LAK on r2SCAN geometries predicts that an In atom (neighbours O at 2.11, 2.14, 2.15 and 2.30 Å; nearest metal Ga at 2.97 Å; 1.7 Å from the defect) with the most spin in its sphere at an O vacancy (charge +1; the missing O was bonded to 2 In and 1 Ga; nearest metals In at 1.7 Å, In at 2.1 Å, Ga at 2.1 Å, Ga at 3.2 Å and Zn at 3.4 Å) in amorphous multicomponent oxide with In, Ga and Zn cations in a mole ratio of 2:1:2 (remark: a learned potential made the glass; it may ionize in a larger cell; this form is never the stable one in HSE06) has a net s spin on the atom (in its PAW sphere) of 0.085 electrons, a net p spin on the atom (in its PAW sphere) of 0.064 electrons and a net d spin on the atom (in its PAW sphere) of 0.007 electrons.

PBE0-D3(BJ)//ωB97X-D3(BJ) predicts that the gas-phase dissociative electron attachment e⁻ + Al(iPr)Cl → AlCl⁻ + iPr (remark: not checked against measurements) has a thermochemical threshold energy at 0 K of 0.85 eV.

ωB97M-V/SMD//B3LYP-D4 predicts that the cleavage of the Si–O bond by aqueous H2PO4⁻ in the SiF3-OSiH3 cluster model of SiO2 (plus 3 explicit H2O, etchant conc. 1 M, proceeding associatively) (remark: this method missed its lab check) has a Gibbs energy of the fourth intermediate relative to the separated reactants (adduct, 25 °C) of -4.3 kJ/mol, a Gibbs energy of the fifth transition state relative to the separated reactants (Si-O breaks, 25 °C) of 9.5 kJ/mol and a Gibbs energy of the product complex relative to the separated reactants (25 °C) of -5.1 kJ/mol.

r2SCAN gives vacancy-mediated migration of Mo in CNTi2 in No. 141 (atomically ordered alloy, impurity substituting for titanium and paired with a vacant titanium site) a Bader charge of Mo (at the transition state) of 1.59 e, a magnetic moment of Mo (at the transition state) of 0.0 μB, a relaxation volume (at the transition state) of 5.0 Å³, a shortest Mo-C distance (at the transition state) of 2.03 Å and a shortest Mo-N distance (at the transition state) of 2.14 Å.

DD-PBE0 on HSE06 geometries gives a Zn interstitial in c-Si (charge +1, spin 1/2, about Td symmetry, nucleus: Si with 4 Si at 2.36 to 2.42 Å and 1 Zn at 2.76 Å, 2.76 Å from the atom with the most spin, mean of 6 alike) (remark: probably depends on the cell's size; the isotropic part lacks core polarization) an isotropic ²⁹Si hyperfine coupling a of -25.5 MHz and an axial ²⁹Si hyperfine coupling b (A∥ = a + 2b) of -0.57 MHz.

r2SCAN+rVV10//rev-vdW-DF2 predicts that the reaction cyclo[C(CH2CH3)CH2CH2CHCH]* → EtCpH* + H* on Co(0001) (EtCpH: 1-ethylcyclopentadiene) (remark: the same calculation in rev-vdW-DF2 missed its lab check) has an activation barrier from the adsorbed reactant of 0.34 eV.

LAK on r2SCAN geometries gives 4H-SiC (P63mc) with N on 0.781% of the C sites (3.8×10²⁰ cm⁻³) (periodic array of neutral dopants, site beside 4 Si (hexagonal), at the undoped r2SCAN lattice, site symmetry 3m, no spin-orbit coupling) (remark: not checked against measurements; another form is close in energy, and other methods may prefer it) a shift on doping of the lowest level into which the conduction band edge splits of -0.069 eV, a spectral weight of the lowest level into which the conduction band edge splits of 24 %, a shift on doping of the second-lowest level into which the conduction band edge splits of -0.013 eV and a spectral weight of the second-lowest level into which the conduction band edge splits of 74 %.

rev-vdW-DF2 predicts that W(C2H5)F3* → W(C2H5)F2* + F* on W(110) (remark: this method missed its lab check) has an activation barrier from the adsorbed reactant of 0.72 eV.

LAK on r2SCAN geometries gives an O atom (bonded to 3 Ga; 3.85 Å from the defect) (the lower in coupling of 2 such) at interstitial H (charge +1; as a hydroxyl; nearest metals Ga at 2.4 Å, Ga at 2.6 Å, In at 2.7 Å, Ga at 2.9 Å and Ga at 3.6 Å) in a-InGaO (In:Ga = 1:5) (remark: such values missed their lab check; a learned potential made the glass) a quadrupole coupling C_Q of ¹⁷O of 4.36 MHz.

r2SCAN gives atomic Si(ads) on the Si-terminated (101) plane of ThSi2-type LaSi2 (most stable of the surface-atom displacements tried in the original surface cell) (remark: not checked against measurements; a lower path may exist) a Vineyard attempt frequency (across [010]) of 46 THz and a magnitude of the saddle's imaginary frequency (across [010]) of 4.0 THz.

r2SCAN gives Ba5Al5Pb in P-6m2 a lattice constant a of 6.098 Å and a lattice constant c of 11.226 Å. Measurements on it find a = 6.069, c = 11.12 Å (diffraction).

r2SCAN+rVV10//rev-vdW-DF2 predicts that cyclo[CH2CHCHCHCHCH]* → C6H6* + H* on Ni(111) (remark: the same calculation in rev-vdW-DF2 missed its lab check) has an activation barrier from the adsorbed reactant of 0.44 eV.

r2SCAN ΔSCF on r2SCAN+rVV10 geometries gives an N atom (in C10H31N5Ta; bonded to H, 2 C and Ta; donating an H bond to O) of reacted Ta(NMe2)5 (turned into C10H31N5Ta (with H from the slab, on O)) on am-Al2O3 with a surface OH concentration of 7.2 per nm² (surface concentration Γ = 0.45 nm⁻²) (remark: not checked against measurements; one small patch, and a learned potential made the glass; the surface is metastable, as it has a lower form; other products may be lower) a core-level N 1s binding-energy shift (relative to N bonded to 2 C and Ta in gaseous Ta(NMe2)5, the mean over its unlike such atoms) of 1.67 eV, an initial-state part of the N 1s shift (relative to N bonded to 2 C and Ta in gaseous Ta(NMe2)5, the mean over its unlike such atoms) of 1.80 eV and a final-state (screening) part of the N 1s shift (relative to N bonded to 2 C and Ta in gaseous Ta(NMe2)5, the mean over its unlike such atoms) of -0.13 eV.

r2SCAN+rVV10 gives an antiparallel bilayer of SnS2 on HfS2 midway between AbC AcB and AbC BaC stacking (stacking listed bottom to top, anions in uppercase, layers strained to a common in-plane lattice constant) (remark: not checked against measurements) an energy relative to AbC AcB stacking of 18.26 meV per unit cell, an interlayer spacing between the facing atomic planes of 3.186 Å and an electrostatic potential step (vacuum above minus below) of 8.2 mV.

HSE06 (relaxed in HSE06) gives F_O in amorphous In-Ga-Zn-O (In:Ga:Zn = 1:1:2) (O site, originally CN = 3 with r(O–Ga) = 1.86, 1.88 Å and r(O–Zn) = 1.99 Å) (remark: a learned potential made the glass; not checked against measurements; one site in one model) a reaction energy of filling the O vacancy (negative if favourable) (from ½F2, charge 0 when empty and +1 when filled, Fermi level at the conduction band minimum) of -4.40 eV and a reaction energy of filling the O vacancy (negative if favourable) (from ½F2, charge +2 when empty and +1 when filled, Fermi level at the conduction band minimum) of -5.14 eV.

harmonic transition-state theory on rev-vdW-DF2 gives PF2* → PF* + F* on the Si-terminated tetragonal MoSi2(112) surface (remark: this method missed its lab check on barriers) a log10 of the forward rate constant in s⁻¹ (200 °C) of 5.6, a log10 of the forward rate constant in s⁻¹ (300 °C) of 6.7, a log10 of the forward rate constant in s⁻¹ (400 °C) of 7.6 and a log10 of the backward rate constant in s⁻¹ (300 °C, per site at unit coverages) of -5.4.

LDA on r2SCAN+rVV10 geometries gives an unsupported 6-cation-layer Hf0.5Zr0.5O2 (-111) slab cleaved from the monoclinic P21/c phase (Hf and Zr in alternate planes, bare, doped with 2 La for Hf and 1 O vacancy per 44 Å² cell, dopants in the outermost cation layer) (remark: the same calculation in r2SCAN+rVV10 missed its lab check) a segregation energy from the film's middle (negative if favorable) of -1.463 eV per La.

LAK on r2SCAN geometries predicts that an O atom (bonded to 1 Ga and 2 Zn; 3.26 Å from the defect) at an O vacancy (charge +2; the missing O was bonded to 2 In, 1 Ga and 1 Zn; nearest metals In at 2.4 Å, In at 2.5 Å, Zn at 2.5 Å, Ga at 2.9 Å and Ga at 3.4 Å) in InGaZnO4 (amorphous, quench rate = 3 K/ps) (remark: such values missed their lab check; a learned potential made the glass) has a quadrupole coupling C_Q of ¹⁷O of 4.70 MHz.

PBE0-D3(BJ) gives the gas-phase reaction CuCp(vtms) → CuCp + SiMe3(vinyl) (vtms: vinyltrimethylsilane) a shortest Cu-C distance to the leaving ligand in the reactant of 1.981 Å, a longest Cu-C distance to the leaving ligand in the reactant of 1.986 Å, a total Wiberg-Mayer bond order to the leaving ligand of 0.77, a Bader charge on the leaving ligand in the reactant of -0.08 e and an electronic dissociation energy to unrelaxed fragments of 224 kJ/mol.

r2SCAN-D4//ωB97X-D3(BJ) predicts that the gas-phase dissociative electron attachment e⁻ + AlHI2 → AlHI + I⁻ (remark: not checked against measurements) has a thermochemical threshold energy at 0 K of 0.39 eV.

HSE06 predicts that a Ni interstitial in t-O2Zr (chemical potentials referenced to the elemental phases) (remark: a lower state may be missing; a hybrid suits this metal reservoir poorly; not checked against measurements) has a formation energy with Fermi level at valence band top (charge 0) of 4.08 eV.

HSE06 predicts that oxygen interstitial near the heterointerface of an amorphous Al2O3 film on amorphous InGa3Zn2O8 (0.9 Å into the amorphous InGa3Zn2O8 from interface 2, bonded to 1 Al + 1 Ga + 1 O at charge +2, bonded to 1 Ga + 1 In + 1 Zn at charge -2) (remark: one site in one model; a metastable level; the glass itself may hold the carrier; this method missed its lab check; includes rebonding) has a mass-weighted displacement ΔQ between the charge states (+2/+1) of 7.6 amu^½ Å.

B2GP-PLYP-D3(BJ)//ωB97X-D3(BJ) predicts that the gas-phase dissociative ionization e⁻ + TeMe(SH) → Te(SH) + CH3⁺ + 2 e⁻ (remark: not checked against measurements) has a thermochemical threshold energy at 0 K of 11.89 eV.

r2SCAN ΔSCF on r2SCAN+rVV10 geometries predicts that a Si atom (bonded to 4 Cl, and to O of the surface) of intact adsorbed SiCl4 on (111) facet of MgO, hydroxylated to 13.1 bridging OH per nm² (surface concentration Γ = 1.09 nm⁻²) (remark: not checked against measurements; a bond of the surface opens) has a core-level Si 2p3/2 binding-energy shift (relative to Si bonded to 4 Cl in gaseous SiCl4) of -3.87 eV, an initial-state part of the Si 2p3/2 shift (relative to Si bonded to 4 Cl in gaseous SiCl4) of -2.88 eV and a final-state (screening) part of the Si 2p3/2 shift (relative to Si bonded to 4 Cl in gaseous SiCl4) of -0.99 eV.